compound, symmetry, system, method, remark, result, expt.
LiCu2, P-3m1, -, PBE, -, lowest optical phonon frequency at Γ (imaginary shown as negative) 84.93 cm⁻¹, -
Ta2NbN3, P-62c, -, r2SCAN, -, atomic volume 11.4 Å³/atom, -
PtSi, Pm-3m, -, MACE-MPA-0 (machine-learned potential), -, atomic volume 14.5 Å³/atom, PtSi (Pnma): volume 14.95 Å³/atom (diffraction)
2H-WSSe, -, -, optB88-vdW, -, atomic volume 19.8 Å³/atom, -
GaAl2BN4, P3m1, -, PBE, -, orientationally averaged effective hole mass (harmonic average) 0.662 mₑ, -
Fe7Ni, P4/mmm, +3% [110]/[001] shear strain, PBE, -, mean nearest-neighbour distance 2.426 angstrom; smallest first-neighbour distance of iron 2.423 angstrom; longest center-to-vertex distance in the Fe coordination polyhedron 2.506 angstrom, -
Zr2Ti2NbN5, C2/m, -1% biaxial strain in the (001) plane, r2SCAN, -, cell length a 10.26 angstrom; lattice parameter b 3.097 angstrom; cell parameter along the c axis 7.739 angstrom; ρ_calc 6.855 g/cm³; mean nearest-neighbour distance 2.150 angstrom; smallest first-neighbour distance of titanium 2.105 angstrom, -
Y2TaNO8, Cm, -, PBE, doubtful, orientationally averaged effective hole mass (harmonic average) 4.249 mₑ, -
Ge2SnTiO6, P4/mmm, -, mBJ, doubtful, m_e* 0.49 mₑ, -
RbLiO8Br2, R3m, -, LDA, -, ΔE_f -0.51 eV atom⁻¹, -
ordered AlIn0.5Ga0.5Se3, R3, -, PBE, -, atomic volume 22.7 Å³/atom, -
2H-AlCuO2, P63/mmc, at 3 GPa, LAK, -, m_e* 0.72 mₑ, -
Al3P2Sb, P3m1, -, PBE+D3, -, ΔE_f -0.41 eV atom⁻¹, -
Ga2NP, R3m, -1.6% uniaxial strain along [0001], PBEsol, -, strain averaged over the two transverse directions 0.381 %, -
ordered Ge0.5Si0.5O2, P21, biaxially strained by -1.5% in the (001) plane, PBEsol, -, "energy difference ΔE with respect to the unstrained lattice 0.985 meV atom⁻¹; average in-plane normal stress (+ tensile, − compressive) -0.735 GPa", -
Al4SiO8, C2/m, at 1.5 GPa, r2SCAN, -, atomic volume 9.4 Å³/atom, -